Formula & Space group & Theory & Calculated energy band gap [eV] & experiment \\
\hline
MoO2Cl2 & Cmc21 & HSE & 3.37 & - \\
rubidium copper oxide RbCuO & Cmcm & HSE06 with spin-orbit coupling & 2.24 & - \\
Cu-Be compound CuBe2 & Fd-3m & r²SCAN & 0.00 & - \\
CsPb3Sn2 & P-3m1 & r²SCAN+rVV10 & 0.00 & - \\
zinc-blende BP & F-43m & DD-RSH-CAM & 1.95 & band gap 2.0 eV (zinc blende) \\
PtI2 & C2/m & r²SCAN+rVV10 & 0.58 & - \\
K3Na3(NO2)Br5 & Cm & r²SCAN & 3.22 & - \\
CsBr4Cl & Pnma & HSE & 3.16 & - \\
barium magnesium molybdenum oxide BaMgMo2O8 & P-3m1 & HSE & 5.71 & - \\
ordered In0.5Al0.5Te & I4/mcm & HSE06+D3 & 0.00 & - \\
potassium indium chloride KInCl3 & R-3 & HSE & 3.61 & - \\
magnesium cadmium arsenide Mg2CdAs2 & I-42d & r²SCAN+rVV10 & 1.14 & - \\
Zn2NCl & I-42d & HSE & 3.19 & Zn2NCl (Pna21): band gap 3.21 eV \\
potassium sodium copper oxide KNa2CuO2 & I4mm & HSE & 3.28 & - \\
strontium zinc tungsten oxide Sr2ZnWO6 & Fm-3m & HSE & 4.48 & - \\
LiCu2Br3 & Imm2 & DD-r²SCANH with spin-orbit coupling & 3.90 & - \\